Calculated properties

Within DFT-r2SCAN, GdPd3 (Pm-3m, #221) is found to have a lattice constant a of 4.127 Å. As measured, GdPd3 (Pm-3m) has a = 4.08 Å (diffraction).

Within DFT-r2SCAN, rutile ZnF2 (remark: without LO-TO splitting) is found to have a highest-frequency Γ mode without LO–TO splitting of 521 cm⁻¹. Experimentally, it has a highest zone-centre phonon of 522 cm⁻¹ (rutile, B2g Raman).

Within r²SCAN, corrected for spin-orbit coupling, CuInTe2 (I-42d, #122) is found to have a formation enthalpy of -0.4 eV atom⁻¹. In experiments on it, the formation enthalpy is -107.1 kJ/mol.

corundum-type V2O3 (R-3c, #167) was studied in PBE+D3, where its elastic stiffness coefficient c33 equals 358 GPa, its elastic stiffness coefficient c44 equals 138 GPa and its elastic stiffness coefficient c66 equals 85.4 GPa. Experimentally, it has a C33 of 332 GPa (trigonal, single crystal, 293 K, ultrasonic) and a C44 of 80 GPa (high-temperature metallic phase, 273 K).